Calculated properties

DD-RSH-CAM predicts that HfPbGe2O8 (Pmmm, orthorhombic) has a theoretical band gap of 3.27 eV.

PBEsol gives Y2ScRh3Ni3In3 (Imm2, orthorhombic) (+1% biaxial strain in the (010) plane) a theoretical band gap of 0.00 eV.

PBEsol+SOC predicts that Ba2SrRuSe6 (I4/m, tetragonal) has a theoretical band gap of 0.00 eV.

HSE06 predicts that Ta2V3 (Fmmm, orthorhombic) (at 12 GPa) has a theoretical band gap of 0.00 eV.

PBEsol gives Ga2SbS4 (I4/m, tetragonal) (remark: doubtful: a missing or small moment may come from starting with too little spin, or none) a theoretical band gap of 0.00 eV.

DSH+SOC gives La3LuO6 (P3m1, trigonal) (+2.4% uniaxial strain along [0001]) a theoretical band gap of 6.48 eV.

LDA gives Cd2Zn2S3Se (Amm2, orthorhombic) a theoretical band gap of 0.79 eV.

vdW-DF-cx predicts that Rb4HCl2Br (P2/m) has a theoretical band gap of 3.76 eV.

OFR2 gives Be4Zn3CdSe8 (P1, triclinic) a theoretical band gap of 2.50 eV.

HSE06 gives CdZnSSe (P-6m2, hexagonal) a theoretical band gap of 1.16 eV. In the lab, Cd0.5Zn0.5S0.5Se0.5 (wurtzite, P63mc) shows a band gap of 2.45 eV (film, 300 K, optical transmission).

r2SCAN predicts that ordered Mg0.75Zn0.25O (P-6m2, hexagonal) has a theoretical band gap of 3.01 eV.

HSEsol predicts that Ga3N2As (P3m1, trigonal) (+1% biaxial strain in the (10-10) plane) has a theoretical band gap of 0.00 eV.

MS1 gives InGa2P3 (I-4m2, tetragonal) (-1.2% biaxial strain in the (001) plane) a theoretical band gap of 1.66 eV.

HSE03+SOC predicts that Sr2Lu2Cu2Se3S3 (Cm, monoclinic) (+3% uniaxial strain along [010], other dimensions held) has a theoretical band gap of 1.93 eV.

PBEsol gives SnPbSi2O8 (Cmm2, orthorhombic) (remark: doubtful) a theoretical band gap of 0.76 eV.

LC-ωPBE predicts that Cd2HfSnO6 (R3, rhombohedral) (+3% biaxial strain in the (0001) plane) has a theoretical band gap of 8.73 eV.

PBEsol predicts that IrNiCuAl (F-43m) has a theoretical band gap of 0.00 eV.

HISS predicts that Ta4Nb4NiPd3 (I4mm, tetragonal) has a theoretical band gap of 0.00 eV.

MS-B86bl predicts that theta-Al2O3 (-1.5% uniaxial strain along [010], other dimensions held) has a theoretical band gap of 5.16 eV. Experimentally, unstrained Al2O3 (θ, C2/m) has a band gap of 7.4 eV.

revPBE0 gives SrCuBiSe3 (P21/m) a theoretical band gap of 2.21 eV.

HSE06 gives MnPd5P (P4/mmm, tetragonal) a theoretical band gap of 0.00 eV.

HSE06 predicts that KLiS (P63/mmc, hexagonal) has a theoretical band gap of 3.79 eV.

LC-ωPBE+SOC gives K3Ag3P2 (R-3m, rhombohedral) a theoretical band gap of 5.64 eV.

LDA predicts that ScAlB4 (Pmmm) has a theoretical band gap of 0.00 eV.